DFT results

HSE06 run on CoZr4 (space group Ibam, no. 72), (010) surface plane, 6.3 Å film finished: calculated energy band gap = 0.00 eV
HSEsol run on MoTa2 (space group C2/m, no. 12), (100) surface plane, 8.0 Å film finished: calculated energy band gap = 0.00 eV
HSE06 run on SnGe3 (space group R-3, no. 148), (11-20) surface plane, 15.5 Å film finished: calculated energy band gap = 0.00 eV
HSE03 run on Rb4OBr2 (space group I4/mmm, no. 139) finished: calculated energy band gap = 1.50 eV
HSE06 run on cotunnite-type MnF2 (space group Pnma) (remark: not the ground state) finished: calculated energy band gap = 4.54 eV; vs expt.: MnF2 (rutile, P42/mnm): band gap = 9.0 eV
PBEsol run on Rh8RuOs (space group P2/m, no. 10) finished: calculated energy band gap = 0.00 eV
r²SCAN run on Cr21V2Nb (space group C2/m, no. 12) finished: calculated energy band gap = 0.00 eV
PBEsol run on Y2Ba2TeSe3H2 (space group Fmmm, no. 69) finished: calculated energy band gap = 1.04 eV
PBEsol run on LaAuIn (space group Pnma) finished: calculated energy band gap = 0.00 eV
r²SCAN run on WC-type TaN, (11-20) surface plane, 8.8 Å film finished: calculated energy band gap = 0.00 eV; vs expt.: bulk TaN (ε, hexagonal B35): band gap = 0 eV (a metal, no gap)
HSE06 run on Ge3SeTe2 (space group P3m1), (11-20) surface, 4.1 Å film finished: calculated energy band gap = 1.34 eV
HSE06 run on NbHf4C2N3 (space group Cm, no. 8) finished: calculated energy band gap = 0.00 eV
HISS run on Cd3MgSe3Te (space group P3m1, no. 156), (11-20) surface plane, 6.5 Å film finished: calculated energy band gap = 2.92 eV
HSE06 run on GaPdSc, (001) surface slab, about 8 Å thick finished: calculated energy band gap = 0.00 eV
PBEsol run on NiVLaP2 (space group I-4m2, no. 119), (100) surface plane, 3.8 Å film finished: calculated energy band gap = 0.00 eV
HISS run on BiSn2Cu3 (space group P63/mmc, no. 194), (10-10) surface plane, 7.3 Å film finished: calculated energy band gap = 0.00 eV
vdW-DF3-opt2 run on AgCuIn2S4 (space group I-42m), (100) surface, 11.3 Å film finished: calculated energy band gap = 0.47 eV
TPSS run on Ga3Al2InPAs5 (space group Cm, no. 8) finished: calculated energy band gap = 0.83 eV
r²SCAN run on Ca2AuGa (space group Amm2) finished: calculated energy band gap = 0.00 eV
HSE06 run on AlTa2, (101) surface slab, about 10 Å thick, with B for the outermost Al finished: calculated energy band gap = 0.00 eV
vdW-DF3-opt1 run on Au3Ag2In4 (space group P3m1) finished: calculated energy band gap = 0.00 eV
HSE06+D3 run on ZnTe (space group R-3m, no. 166) finished: calculated energy band gap = 1.62 eV; vs expt.: ZnTe (F-43m): band gap = 2.39 eV (2 K)
HSE06 run on Sn3PdLa3Ge2 (space group P-62m, no. 189), (10-10) surface plane, 13.2 Å film finished: calculated energy band gap = 0.00 eV
HSEsol run on ZnMoO4 (space group P2/c), (001) surface, 7.3 Å film finished: calculated energy band gap = 3.79 eV; vs expt.: bulk ZnMoO4 (wolframite, P2/c): band gap = 3.22 eV
HSE06+D3(BJ) run on V2ZrHfS8 (space group C2/m, no. 12) (remark: doubtful: the cells may differ in a second way, such as a distortion that only some of them made, so their differences needn't come from the stated change) finished: calculated energy band gap = 0.30 eV
HISS run on NbTi2C (space group C2/m, no. 12), (110) surface plane, 10.3 Å film finished: calculated energy band gap = 0.00 eV
PBEsol run on CrLi2NaO4 (space group I-42m, no. 121), (100) surface plane, 12.5 Å film finished: calculated energy band gap = 0.00 eV
BEEF-vdW run on WNb2S4Se2 (space group Cm, no. 8) finished: calculated energy band gap = 0.00 eV
LDA (VWN) run on Co4Cr3Mn5Ge4 (space group P-43m, no. 215) (remark: doubtful) finished: calculated energy band gap = 0.00 eV
PBEsol run on AlPtCa (space group Pnma, no. 62), (100) surface plane, 14.2 Å film finished: calculated energy band gap = 0.00 eV
HSEsol run on HgMgS2 (space group Pmc21, no. 26), (010) surface plane, 14.0 Å film finished: calculated energy band gap = 2.34 eV
HSE06 run on Ni3Pt4Ta2, (001) surface slab, about 8 Å thick (on the ordered crystal's own axes) finished: calculated energy band gap = 0.00 eV